Calculations on Cs2AgSb [Cmcm] with DFT (PBEsol) yield a B_0 of 15 GPa.
With HSE06 hybrid DFT, we obtain for intermetallic MgTiPtCu [F-43m] a B_0 of 140 GPa.
Calculations on Ga4As3Bi [P-43m] with r2SCAN meta-GGA yield a B_0 of 61 GPa.
With DFT (PBEsol), we obtain for intermetallic Sc3RhNi2 [P4/mmm] a B_0 of 129 GPa.
Calculations on SrLaPd4As4 (strontium lanthanum palladium arsenide) [Cmmm] with DFT (PBEsol) yield a B_0 of 106 GPa.
Calculations on intermetallic ScPd2Ga [P6_3/mmc] with MACE-MPA-0 (machine-learned potential) yield a B_0 of 111 GPa.
With PBE0, we obtain for BaSrMgP2 [Cmc21] a B_0 of 44 GPa.
Measurements on SnS (Pnma) find a bulk modulus of 36.6 GPa (synchrotron powder XRD under pressure). Calculations on alpha-SnS [Pnma] with DFT (PBEsol) (remark: doubtful: it relaxed to a cell whose proportions differ from the given one's by over 8%) yield a B_0 of 38 GPa.
With DFT (PBEsol), we obtain for Ta3NbV2C6 (tantalum niobium vanadium carbide) [P4mm] a B_0 of 327 GPa.
Calculations on TiZr2S3Se3 [P3m1] with HSE06+D3(BJ) yield a B_0 of 46 GPa.
With DFT (PBEsol), we obtain for In3BSbPAs2 [Cm] a B_0 of 59 GPa.
Calculations on MgZr3Pt2CuAl2 [Amm2] with DFT (PBEsol) yield a B_0 of 142 GPa.